Computed values

compound & space group & case & measured & method & remark & result \\
\hline
tetragonal Hf$_2$SnAs$_3$ & P$\bar{4}$m2 & - & - & r2SCAN & - & bulk resistivity at room temperature 35 μΩ-cm \\
monoclinic Ga$_2$Te$_2$S$_3$ & C2/m & - & - & HSE06+D3(BJ) & - & atomic volume 24 Å^3/atom \\
rutile GeO2 & P42/mnm & +1.5% shear strain between [001] and [110] & unstrained GeO2 (P42/mnm): static permittivity = 14.5 (single crystal, in the basal plane, infrared reflectance) & r2SCAN & - & ε$_s$ 13 \\
HfSnS2Te2 & P3m1 & - & - & optPBE-vdW & - & formation energy per atom -0.7 eV per atom \\
fluorite-type BaCl$_2$ & - & - & - & HSE06 & - & calculated bandgap energy 6.8 eV \\
hexagonal ScPt$_2$Zn$_3$ & P6/mmm & - & - & HSE06 & - & incompressibility 138 GPa \\
tetragonal Mn$_2$FeZn & P4/mmm & - & - & HSE06 & doubtful: it relaxed to a cell whose proportions differ from the given one's by over 8% & electronic density of states near the Fermi level (within about 0.2 eV) 0.264 states/eV per atom; near-E$_F$ spin polarization -1.57 %; largest on-site spin moment 4.134 μ_B \\
monoclinic Gd$_3$RbTl$_2$S$_6$ & C2/m & - & - & B1WC & - & largest on-site spin moment 6.847 μ_B \\
rhombohedral Nb$_2$CuAl$_3$ & R$\bar{3}$m & - & - & HSE06 & - & calculated bandgap energy 0.0 eV \\
monoclinic MgV$_2$S$_5$O & Cm & - & - & PBEsol & doubtful & mean electronic dielectric constant ε$_∞$ 11.58; long-wavelength index of refraction (isotropic average) 3.404 \\
orthorhombic Hf$_2$Pd$_3$Pt$_3$ & Fmmm & - & - & optB86b-vdW & - & electronic density of states near the Fermi level (within about 0.4 eV) 0.319 states/eV per atom; mixing energy relative to HfPd$_3$ and HfPt$_3$ in the Pm$\bar{3}$m structure -24.84 meV per atom \\
orthorhombic TiPt$_5$ & Cmmm & - & - & PBEsol & - & min. optical phonon freq. at Γ (imag. as negative) 96.81 cm-1 \\
rocksaline MgMoN$_2$ & - & +2.4% isotropic strain within the (11$\bar{2}$0) plane & - & HSE06 & - & calculated direct gap E$_g$,dir 2.302 eV \\
cubic Ca$_6$SnO$_8$ & Fm$\bar{3}$m & - & - & LDA & without LO-TO splitting & highest-frequency Γ mode without LO–TO splitting 534 cm-1 \\
orthorhombic TaNbAsBi & Pmm2 & - & - & LDA & - & calculated bandgap energy 0.0 eV \\
tetragonal MgCu$_2$GeTe$_4$ & I$\bar{4}$2m & +3% isotropic strain within the (001) plane & - & TASK & - & calculated bandgap energy 0.5 eV \\